Calculated properties

trigonal bismuth monosulfide (BiS) in #164, [1-100]–[0001] shear strain: +1.2%
functional: DFT (LDA)
remark: doubtful
density of states N(E) averaged over approximately EF ± 0.4 eV: 0.154 states/eV per atom

orthorhombic TiCu2BaS4 in #23, at a pressure of 3 GPa
functional: sX-LDA
calculated smallest valence-to-conduction band gap at the same k-point: 1.609 eV

orthorhombic InRhCa in #62
functional: r2SCAN+rVV10
ΔEf: -0.60 eV/atom

orthorhombic Al3InAs3P in #38
functional: hybrid DFT (HSE06)
ΔEf: -0.56 eV/atom

tetragonal SnHf2 in #140
functional: PET-OMAD-S (machine-learned potential)
K0: 116 GPa

orthorhombic AGSe (AgGaSe2) in #72
functional: r2SCAN+D3(BJ)
a-axis length: 6.485 Å
lattice constant b: 9.229 Å
cell length c: 6.056 Å
ρ_calc: 6.149 g/cm3
mean NN distance: 2.523 Å
experiment: AgGaSe2 (chalcopyrite, I-42d): density 5.84 g/cm³ (X-ray)

hexagonal SnAl3IrY3Ge in #174, under uniaxial strain of +0.75% in the [11-20] direction
functional: hybrid DFT (HSE06)
density of states N(E) averaged over approximately EF ± 0.2 eV: 0.206 states/eV per atom
E_strain: 0.466 meV per atom
axial stress under uniaxial loading (tensile positive): 0.963 GPa

Co2BiO6 in P-31m
functional: PET-OMat-S (machine-learned potential)
frequency of the lowest Γ-point optical mode (negative values denote imaginary frequencies): 124.3 cm⁻¹

orthorhombic NiRhCr5V in #25
functional: DFT (r2SCAN)
remark: doubtful
ΔEf: 0.17 eV/atom

monoclinic silver carbonate, [100] axis strained by +1.5%, remaining dimensions unchanged
functional: DFT (r2SCAN)
remark: doubtful
harmonic average of the effective mass of holes over crystal directions: 1.154 m_e

tetragonal TiInTe2 in #123
functional: r2SCAN+SOC
density of states N(E) averaged over approximately EF ± 0.2 eV: 0.478 states/eV per atom
highest spin moment of any atom: 1.618 μ_B
maximum absolute m_orb over all atomic sites: 0.012 μ_B

LaAlS3 in R-3c
functional: DFT (PBEsol)
CBM effective mass: 0.75 m_e

cubic barium stannate (BaSnO3) in #221, at a pressure of 12 GPa
functional: PET-OMat-S (machine-learned potential)
shear modulus (VRH average): 106.9 GPa
E_VRH: 269.8 GPa
elastic tensor component C11: 343.8 GPa
elastic tensor component C12: 111.4 GPa
elastic tensor component C44: 101.1 GPa
ν (Hill average): 0.262
experiment: BaSnO3 (Pm-3m) at ambient pressure: shear modulus 99.9 GPa (ceramic, 298 K, 95% dense), Young's modulus 244 GPa (powder, ultrasonic pulse-echo); BaSnO3 (cubic, Pm-3m) at ambient pressure: Poisson's ratio 0.22 (ceramic)

hexagonal hafnium nitride (HfN) in #194
functional: DFT (r2SCAN)
remark: doubtful: the k-mesh, or the interpolation on it, may be too coarse
density of states N(E) averaged over approximately EF ± 0.2 eV: 0.251 states/eV per atom
average vF: 5.367 10⁵ m/s

FeRh2Pt3 in Cm, on the lattice of FeCo2Pt3
functional: optPBE-vdW
density of states N(E) averaged over approximately EF ± 0.2 eV: 1.352 states/eV per atom
spin polarization near the Fermi level: 1.84 %
highest spin moment of any atom: 2.509 μ_B

cubic Cr7Ge in #200
functional: DFT (PBEsol)
density of states N(E) averaged over approximately EF ± 0.2 eV: 0.938 states/eV per atom